First-principles data

We ran DFT (PBEsol) on orthorhombic GaAl3As3P in No. 25 and found that its volume is 22 A^3/atom.
We ran DFT (PBEsol) on trigonal In3Ga3As2Sb4 in No. 156 and found that its lowest optical-branch frequency at the BZ center (negative for an imaginary mode) is 24.52 cm⁻¹.
When SnGe4Pb in Imm2 (at 3 GPa) is calculated with SevenNet-l3i5 (machine-learned potential) (remark: without LO-TO splitting), the top zone-centre optical mode is 241 cm⁻¹.
When monoclinic ZnSnSSe in No. 10 is calculated with hybrid DFT (HSE06), the calculated bandgap is 0.0 eV.
When monoclinic LiSe8 in No. 12 is calculated with rVV10, the enthalpy of formation is -0.1 eV per atom.
When trigonal Sc2S in No. 164 (+1.2% axial strain in the [1-100] direction) is calculated with hybrid DFT (HSE06) (remark: without LO-TO splitting), the top zone-centre optical mode is 336 cm⁻¹.
We ran DFT (PBEsol) on hexagonal TaRuCo in No. 194 (+1.5% axial strain in the [0001] direction) and found that its lowest optical-branch frequency at the BZ center (negative for an imaginary mode) is 90.58 cm⁻¹.
When orthorhombic HfTaC2 in No. 59 is calculated with DFT (PBEsol) (remark: without LO-TO splitting), the top zone-centre optical mode is 660 cm⁻¹.
We ran vdW-DF on MgGeP2 in I-42d (remark: without LO-TO splitting) and found that its top zone-centre optical mode is 370 cm⁻¹.
When rhombohedral PbZn4S2Se3 in No. 160 is calculated with DFT (r2SCAN) (remark: without LO-TO splitting), the top zone-centre optical mode is 331 cm⁻¹.
We ran DFT (PBEsol) on orthorhombic Cd2HgSnS4 in No. 25 and found that its enthalpy of formation is -0.4 eV per atom.
When Al4Se3SH4 in P1 is calculated with HSE06+D3(BJ), the calculated bandgap is 2.6 eV.
We ran PET-MAD-S 1.6 (machine-learned potential) on orthorhombic Ta3TiC4 in No. 47 and found that its volume is 11 A^3/atom.
When monoclinic Na2PdO3 in No. 12 is calculated with SOGGA11, the ε∞ (isotropic average) is 5.380 and the directionally averaged long-wavelength refractive index is 2.319.
When cubic HfIrCuAl in No. 216 is calculated with MACE-MPA-0 (machine-learned potential), the enthalpy of formation is -0.7 eV per atom.
When trigonal CdZn2O3 in No. 156 is calculated with AM05+U, the calculated bandgap is 0.5 eV.
As measured, Ag3PS4 (Pmn21) has an optical gap of 2.43 eV (at room temperature, by diffuse reflectance). We ran DD-r²SCANH on Ag3PS4 in I-42m and found that its calculated minimum direct energy gap is 2.724 eV.
We ran PET-OMat-S (machine-learned potential) on trigonal HfV2C2N in No. 156 and found that its enthalpy of formation is -0.8 eV per atom.
We ran DFT (PBEsol) on CsTaO3 in Cmmm and found that its volume is 15 A^3/atom.
We ran PBEsol+DMFT on Ca2Co4B4ON in Cmmm (+2.4% uniaxial strain along [100]) and found that its highest long-lived on-site d-electron moment in the paramagnetic (PM) phase is 0.185 μB, its largest instantaneous d-electron local moment is 1.407 μB and its quasi-particle mass in units of the bare band mass is 1.447.
We ran SCAN+rVV10 on alpha-TiPt (+2% (001) biaxial strain) and found that its electronic DOS in a window of about ±0.2 eV centered on the Fermi energy is 0.827 states/eV per atom, its mean carrier speed at the Fermi energy is 3.549 10⁵ m/s, its E_strained − E_unstrained is 15.55 meV atom⁻¹ and its direction-averaged in-plane stress σip (positive for tension) is 7.847 GPa.
We ran DFT (LDA) on CaPdAg4 in F-43m and found that its volume is 18 A^3/atom.
When monoclinic Ba2LaTaO6 in No. 12 is calculated with DFT (r2SCAN), the volume is 16 A^3/atom.
When B4NPAs2 in P-4m2 is calculated with DFT (r2SCAN), the conduction-band effective mass is 0.32 m_0.